Computed values

## rubidium zinc hydride RbZnH3 (space group R3m, rhombohedral)
DFT (r2SCAN) results
volume: 17 Å³ per atom

## potassium sodium telluride KNaTe (space group Pnma, orthorhombic)
r2SCAN+rVV10 results
volume: 33 Å³ per atom
observed: volume = 33.78 Å³/atom (diffraction)

## sodium vanadium oxide NaVO3 (space group Cc, monoclinic)
DFT (r2SCAN) results
volume: 11 Å³ per atom
observed: NaVO3 (Pnma): volume = 13.85 Å³/atom (diffraction)

## InVO4 (space group Cmcm)
r2SCAN+rVV10 results
volume: 13 Å³ per atom
observed: volume = 13.53 Å³/atom (diffraction)

## Sn2BO3Br (space group P321, trigonal)
r2SCAN+rVV10 results
volume: 19 Å³ per atom

## Sr-Sn-Bi compound SrSn2Bi2 (space group P-3m1, trigonal)
DFT (r2SCAN) results
volume: 37 Å³ per atom

## LiTi2Rh4In (space group P4/mmm)
DFT (r2SCAN) results
volume: 14 Å³ per atom

## calcium nitride Ca3N5 (space group I4/mmm, tetragonal)
DFT (r2SCAN) results
volume: 14 Å³ per atom

## yttrium cadmium zinc silicide Y2CdZn2Si (space group P3m1, trigonal)
DFT (r2SCAN) results
volume: 21 Å³ per atom

## pseudobrookite TiSc2O5
DFT (r2SCAN) results
volume: 12 Å³ per atom

## SrP3 (space group C2/m)
DFT (r2SCAN) results
volume: 22 Å³ per atom

## NaTa3O7 (space group I-4m2)
r2SCAN+rVV10 results
volume: 12 Å³ per atom

## Sn4AsSe3 (space group Pm-3m, cubic)
DFT (r2SCAN) results
volume: 26 Å³ per atom

## Na2BF5 (space group I41/amd, tetragonal)
r2SCAN+rVV10 results
volume: 13 Å³ per atom

## NbTe4I (space group C2/m, monoclinic)
r2SCAN+D4 results
volume: 38 Å³ per atom

## Rh3S4 (space group C2/m)
DFT (r2SCAN) results
volume: 16 Å³ per atom

## MgAg2GeS4 (space group I-4, tetragonal)
DFT (r2SCAN) results
volume: 22 Å³ per atom

## Cs-Pt-Ag compound CsPtAg (space group P4/mmm, tetragonal)
DFT (r2SCAN) results
volume: 38 Å³ per atom

## Mg2P2Se6 (space group R-3, rhombohedral)
DFT (r2SCAN) results
volume: 25 Å³ per atom
observed: volume = 23.91 Å³/atom (diffraction)

## hafnium tantalum telluride HfTaTe (space group P4/nmm, tetragonal)
r2SCAN+rVV10 results
volume: 23 Å³ per atom

## hafnium tantalum tin boride Hf3TaSn2B4 (space group P3m1, trigonal)
DFT (PBEsol) results
volume: 14 Å³ per atom

## Y2RhB6 (space group Pmma)
DFT (r2SCAN) results
volume: 11 Å³ per atom

## strontium silver antimonide SrAg2Sb2 (space group C2/m, monoclinic)
DFT (PBEsol) results
volume: 25 Å³ per atom

## cobalt manganese iron oxide CoMnFe2O6 (space group R3, rhombohedral)
r2SCAN+U results
volume: 10 Å³ per atom

## ordered GaI0.5Cl3.5 (space group C2, monoclinic)
rev-vdW-DF2 results
volume: 30 Å³ per atom

## PdRb2I2Br4 (space group I4/mmm, tetragonal)
r2SCAN+rVV10 results
volume: 33 Å³ per atom
observed: volume = 35.45 Å³/atom (diffraction)

## RbLiSn2Te3 (space group R3m)
r2SCAN+rVV10 results
volume: 33 Å³ per atom

## Ca3C3O (space group P4/mmm, tetragonal)
DFT (r2SCAN) results
volume: 15 Å³ per atom

## calcium gold antimonide CaAuSb (space group P63mc, hexagonal)
r2SCAN+rVV10 results
volume: 24 Å³ per atom
observed: CaAuSb (P63/mmc): volume = 23.85 Å³/atom (diffraction)

## PtHg3Se2F6 (space group P-3m1, trigonal)
r2SCAN+D4 results
volume: 20 Å³ per atom

## Li5Cu2Ge2 (space group P-3m1)
r2SCAN+rVV10 results
volume: 14 Å³ per atom

## BaN3F (space group P63/mmc, hexagonal)
DFT (r2SCAN) results
volume: 20 Å³ per atom